Simulation summary

PdCu3N (Pm-3m, cubic), substitutional Pt on the Pd site, sublattice concentration 1/8 / BEEF-vdW / substitution energy E_sub: 0.4 eV
CaGa2AsPO7 (R3, rhombohedral) / r2SCAN / average electron effective mass: 1.96 mₑ
Rh2NiAl (Fm-3m), (110) surface, 8.3 Å film / r2SCAN / density of states within about 0.2 eV of the Fermi energy: 0.531 states/eV per atom / spin polarization ratio near the Fermi energy: -59.09 % / largest on-site spin moment: 1.146 μ_B
CdZnSSe (P3m1, trigonal), neutral vacancy on the Se sublattice (site 1 of 4), 48 atoms/cell / LDA / theoretical widest DOS gap near the Fermi level E_F: 0.707 eV / theoretical electronic gap between occupied and empty levels: 0.707 eV; vs experiment: Cd0.5Zn0.5S0.5Se0.5 (wurtzite, P63mc): band gap 2.45 eV (film, 300 K, optical transmission)
NbV2 (P6_3/mmc, hexagonal), (10-10) facet, 13.1 Å slab / WC (remark: doubtful: it includes the strain energy of another functional's geometry) / surface energy γ: 2.9 J m⁻²
MgCd2ZnTeS3 (Cm, monoclinic) / SCAN+rVV10 / formation energy: -0.9 eV atom⁻¹
body-centered tetragonal Ga, (101) facet, 9.5 Å slab / r2SCAN / surface energy γ: 0.4 J m⁻²; vs experiment: Ga (Cmce): mean surface energy 0.767 J/m² (283 to 293 K)
V3W (Cmcm, orthorhombic), (001) facet, 8.5 Å slab / r2SCAN / mean distance to the closest neighbouring atom: 2.521 Å / distance between the top and bottom atomic planes of the slab: 6.319 Å / minimum interatomic distance: 2.499 Å
ordered GeS0.125Se0.875 (Pm, monoclinic) / LDA (remark: doubtful: it relaxed to a cell whose proportions differ from the given one's by over 8%) / formation energy: -0.2 eV atom⁻¹
Rb2MgHF3, (100) slab, film thickness ca. 10 Å, Miller indices {100} in the underlying tetragonal lattice, Tl substitution at the outermost Rb positions / HSE06 / theoretical minimum vertical band gap: 3.645 eV
D019 Fe3Ga, substitutional Sc on the Ga site, sublattice concentration 1/6 / MS-B86bl / density of states within about 0.4 eV of the Fermi energy: 0.643 states/eV per atom / spin polarization ratio near the Fermi energy: -39.79 % / total spin moment per cell: 42.79 μ_B / largest on-site spin moment: 2.458 μ_B
Mg3Ti5BiO15 (P1, triclinic), middle pair / PBEsol (remark: doubtful: the cell, or its vacuum, may be too small for this result) / pair interaction energy (negative = attractive): -0.284 eV
Nb2CN (P-6m2, hexagonal), neutral antisite C on the N sublattice, 32-site supercell, all Δμ = 0 relative to the elemental phases / r2SCAN / energy of formation: 1.5 eV
SrZnGa (Imm2), (100) surface, 4.6 Å film / HSE06 (remark: doubtful: it includes the strain energy of another functional's geometry) / surface energy γ: 0.8 J m⁻²
AgCuTeO (P4/nmm, tetragonal) / PBEsol+DMFT / highest long-lived on-site d-electron moment in the paramagnetic (PM) phase: 0.714 μ_B / largest instantaneous d-electron local moment: 0.877 μ_B
RbVO3 (Pbcm, orthorhombic), (010) facet, 5.7 Å slab / r2SCAN / E_vac − E_CBM: 3.1 eV